First-principles data

## HfTa3CN3 (Pm-3m)
r2SCAN results
formation energy per atom: -1.18 eV/atom

## Te (P3121), at 1.5 GPa
PBEsol results
Voigt–Reuss–Hill shear modulus: 28.09 GPa
VRH Young's modulus: 70.36 GPa
C11: 69.71 GPa
C12: 18.45 GPa
C13: 43.85 GPa
C33: 104.8 GPa
measured: Te (P3121) at ambient pressure: Young's modulus = 41 GPa, C11 = 32.7 GPa (single crystal, 295 K, sound velocity), C12 = 8.45 GPa (single crystal), C13 = 25.7 GPa (single crystal), C33 = 71.7 GPa (single crystal); Te (trigonal, P3121) at ambient pressure: shear modulus = 16 GPa

## monoclinic ZnN6 (C2)
r2SCAN results
remark: without LO-TO splitting
highest-frequency Γ mode without LO–TO splitting: 2233 cm^-1

## trigonal Zr2SnPtTe8 (P3m1)
LDA results
electronic density of states near the Fermi level (within about 0.4 eV): 0.382 states/eV per atom

## cubic dicalcium germanide (Ca2Ge) (Fm-3m), (001) biaxial strain, ε = +1.5%
MN15-L results
calculated lowest direct bandgap: 0.603 eV

## Cs3RbAuBr3 (Amm2)
r2SCAN results
one-third of the trace of the high-frequency dielectric tensor: 2.687
long-wavelength refractive index n∞ averaged over polarisation directions: 1.639

## trigonal ScGaAlN3 (P3m1), (0001) biaxial strain, ε = -0.75%
PBEsol results
E_strain: 2.149 meV/atom
average in-plane stress (σxx + σyy)/2 (tensile > 0): -4.391 GPa

## hexagonal NaAlSi (P6_3/mmc)
r²SCAN+D3(BJ) results
volume: 22.7 Å³ per atom
measured: NaAlSi (P4/nmm): volume = 21.03 Å³/atom (diffraction)